First-principles data

r²SCAN+rVV10 gives RuGa2 [Fddd] an energy of formation of -0.46 eV/atom. In experiments on it, the formation enthalpy is -123 kJ/mol (give or take 0.017, by direct synthesis calorimetry). HSE06+D3 gives SmPd2Al3 [P6/mmm] an energy of formation of -0.99 eV/atom. PET-MAD (a learned potential that was trained on r²SCAN), at its own relaxed structure and not DFT's predicts that zinc-blende mercuric selenide [F-43m] has an energy of formation of -0.26 eV/atom. When it is measured, the formation enthalpy is -0.30789 eV/atom (sphalerite, 298 K). vdW-DF-cx predicts that SrCu2O2 [I4_1/amd] has an energy of formation of -1.46 eV/atom. BEEF-vdW predicts that barium magnesium fluoride [Cmc2_1] has an energy of formation of -3.87 eV/atom. r²SCANh gives ZrPd [Cmcm] an energy of formation of -0.73 eV/atom. In experiments on ZrPd (Cm), the formation enthalpy is -122.6 kJ/mol, or -0.6353 eV/atom (high-temperature mixing calorimetry at 1400 K). GGA-PBEsol gives Mn4Nb2O9 [P-3c1] an energy of formation of -1.98 eV/atom. LDA predicts that chromium(III) sulphate [R-3] has an energy of formation of -1.80 eV/atom. In experiments on it, the formation enthalpy is -2950 kJ/mol, or -1.799 eV/atom (hexagonal, 298 K). SCAN gives PtHg2 [P4/mmm] an energy of formation of -0.07 eV/atom. As measured, PtHg2 (P4/mmm) has a formation enthalpy of -44.4 kJ/mol (quoted). GGA-PBEsol predicts that MgS [F-43m] has an energy of formation of -1.40 eV/atom. Experiment gives MgS (Fm-3m) a formation enthalpy of -1.822 eV/atom (298 K). rev-vdW-DF2 gives lanthanum oxysulfate [C2/c] an energy of formation of -2.86 eV/atom. vdW-DF-cx gives BaAl4Se7 [Pc] an energy of formation of -1.10 eV/atom. MACE-MPA-0 (a learned potential that was trained on PBE), at its own relaxed structure and not DFT's predicts that B2 YAg has an energy of formation of -0.35 eV/atom. When it is measured, the formation enthalpy is -53.6 kJ/mol, or -0.278 eV/atom. PBE+D3 predicts that coulsonite (FeV2O4) (remark: D3 may have made this false) has an energy of formation of -1.93 eV/atom. SCAN predicts that TiBr2 [P-3m1] has an energy of formation of -1.36 eV/atom. Measurements on it find a formation enthalpy of -397.5 kJ/mol, or -1.373 eV/atom (298 K). vdW-DF2 predicts that phenacite-type dilithium molybdate has an energy of formation of -2.54 eV/atom. In experiments on it, the formation enthalpy is -1520 kJ/mol (298.15 K, National Bureau of Standards evaluation of thermochemical measurements). PBE0 gives spinel CdCr2O4 [Fd-3m] an energy of formation of -2.05 eV/atom. RPBE gives α-lithium orthoborate an energy of formation of -2.14 eV/atom. vdW-DF-cx predicts that rhombohedral caesium germanium bromide has an energy of formation of -1.16 eV/atom. RPBE predicts that Na3Li(SO4)2·6H2O [R3c] has an energy of formation of -1.26 eV/atom. HSEsol predicts that α-CdSO4 [Pmn21] has an energy of formation of -1.52 eV/atom. In experiments on it, the formation enthalpy is -926.17 kJ/mol (298 K). LAK predicts that KZn4(BO3)3 [P2/c] has an energy of formation of -2.18 eV/atom. HSE06+D3 predicts that Ba(IO3)2·H2O [C2/c] has an energy of formation of -1.08 eV/atom. When it is measured, the formation enthalpy is -316 kcal/mol for Ba(IO3)2(H2O), or -1.142 eV/atom (298 K). revPBE+D3 gives PbFCl-type lanthanum oxychloride an energy of formation of -3.27 eV/atom. Experiment gives it a formation enthalpy of -1028 kJ/mol (powder, 298 K, oxide melt drop solution calorimetry). RPBE gives 3R-silver indium oxide an energy of formation of -0.93 eV/atom. MS2 gives Er2CdS4 [Fd-3m] an energy of formation of -1.77 eV/atom. GGA-PBEsol gives Sr2CuO2Br2 [I4/mmm] an energy of formation of -1.99 eV/atom. r²SCAN predicts that TlHgCl3 [Pnma] has an energy of formation of -0.97 eV/atom. PBE0 predicts that HfAg [P4/nmm] has an energy of formation of -0.11 eV/atom. SCAN predicts that Cs3Bi2Br9 [P-3m1] has an energy of formation of -1.36 eV/atom. BLYP gives YGa [Cmcm] an energy of formation of -0.64 eV/atom. Experiment gives it a formation enthalpy of -140 kJ/mol (powder, high-temperature direct synthesis calorimetry). optB86b-vdW gives WB4 [P63/mmc] an energy of formation of -0.24 eV/atom.